DFT results

Within DFT (LDA), Se substituting for Te (SeTe) in ordered GaTe<sub>0.25</sub>S<sub>0.75</sub> (Cm) (on 1 of 4 sublattice sites) is found to have a calculated widest gap near the Fermi level of 1.075 eV and a calculated gap between filled and empty levels of 1.075 eV. Within DFT (r2SCAN), SrTiO3 (Imma) is found to have a calculated widest gap near the Fermi level of 2.305 eV and a calculated gap between filled and empty levels of 2.305 eV. Measurements on SrTiO3 (Pm-3m) find a band gap of 3.2 eV (powder, photoelectrochemical photocurrent spectrum). ZnSnO3 (R32) was studied in hybrid DFT (HSE06), where its calculated widest gap near the Fermi level equals 3.106 eV and its calculated gap between filled and empty levels equals 3.106 eV. When ZnSnO3 (phase not stated) is measured, the band gap is 3.5 eV (1e+20 carriers per cm³). Within hybrid DFT (HSE06), Si substituting for P (SiP) in Mg<sub>3</sub>O<sub>14</sub>P<sub>2</sub>Pb<sub>3</sub>Te (P321) (on 1 of 4 sublattice sites) (remark: doubtful: a hybrid seldom loses a moment, so this one has probably kept a false state from its start) is found to have a calculated widest gap near the Fermi level of 4.747 eV, a calculated gap between filled and empty levels of 0.000 eV, a net spin moment of the cell of 0.000 μB and a largest spin moment on one atom of 0.000 μB. Experimentally, undoped Mg3O14P2Pb3Te (trigonal, P321) has a band gap of 4.96 eV. Within hybrid DFT (HSE06), a neutral Al-site vacancy (VAl) in AlLiSi (F-43m) (48-atom host supercell) is found to have a calculated widest gap near the Fermi level of 0.323 eV and a calculated gap between filled and empty levels of 0.000 eV. Within hybrid DFT (HSE06), Ir substituting for Rh (IrRh) in H<sub>6</sub>KRhSr (F-43m) (on 1 of 8 sublattice sites) is found to have a calculated widest gap near the Fermi level of 4.244 eV and a calculated gap between filled and empty levels of 4.244 eV. Within hybrid DFT (HSE06), Ga substituting for Zn (site 1 of 2) in ZnTe (Pmmn) (1 in 12) is found to have a calculated widest gap near the Fermi level of 1.275 eV and a calculated gap between filled and empty levels of 0.000 eV. Measurements on undoped ZnTe (F-43m) find a band gap of 2.39 eV (2 K). Within DD-r²SCANH, a neutral Ga-on-Al antisite (GaAl) (site 3 of 3) in Al<sub>5</sub>GaP<sub>6</sub> (P-4m2) (48-atom host supercell) is found to have a calculated widest gap near the Fermi level of 2.515 eV and a calculated gap between filled and empty levels of 2.515 eV. Sb substituting for Bi (SbBi) (site 2 of 3) in ordered Ba<sub>0.5</sub>Sr<sub>0.5</sub>MgBi<sub>2</sub> (I4mm) (on 1 of 20 sublattice sites) was studied in hybrid DFT (HSE06) (remark: doubtful: the k-points may have missed a band edge, or a crossing of bands), where its calculated widest gap near the Fermi level equals 0.217 eV and its calculated gap between filled and empty levels equals 0.217 eV. Within CAM-B3LYP, Pb substituting for Ge (PbGe) in BeGeSb<sub>2</sub> (I-42d) (on 1 of 10 sublattice sites) is found to have a calculated widest gap near the Fermi level of 2.782 eV and a calculated gap between filled and empty levels of 2.782 eV. A neutral O vacancy (site 2 of 4) in LaScGe2O7 (C2) (33-atom cell) was studied in hybrid DFT (HSE06), where its calculated widest gap near the Fermi level equals 4.399 eV and its calculated gap between filled and empty levels equals 4.399 eV. Neutral interstitial Kr (Kr<sub>i</sub>) in AlBiF<sub>6</sub> (R-3) (32-atom host supercell) was studied in M06-SX, where its calculated widest gap near the Fermi level equals 7.247 eV and its calculated gap between filled and empty levels equals 7.247 eV. BK<sub>2</sub>NaP<sub>2</sub> (C2/m) was studied in hybrid DFT (HSE06), where its calculated widest gap near the Fermi level equals 2.477 eV and its calculated gap between filled and empty levels equals 2.477 eV. P substituting for Se (PSe) (site 2 of 2) in Pb<sub>7</sub>S<sub>4</sub>Se<sub>3</sub> (C2/m) (on 1 of 9 sublattice sites) was studied in hybrid DFT (HSE06) (remark: doubtful: the k-mesh, or the interpolation on it, may be too coarse), where its calculated widest gap near the Fermi level equals 0.685 eV. Within r²SCAN0, Te substituting for Br (TeBr) (23-fold site) in Br<sub>2</sub>H<sub>12</sub>Sr<sub>7</sub> (P-6) (on 1 of 4 sublattice sites) is found to have a calculated widest gap near the Fermi level of 4.451 eV, a calculated gap between filled and empty levels of 0.000 eV, a net spin moment of the cell of 1 μB and a largest spin moment on one atom of 0.512 μB. Within hybrid DFT (HSE06), I substituting for Cl (ICl) in ClLuO<sub>4</sub>W (P-1) (on 1 of 4 sublattice sites) is found to have a calculated widest gap near the Fermi level of 3.611 eV and a calculated gap between filled and empty levels of 3.611 eV.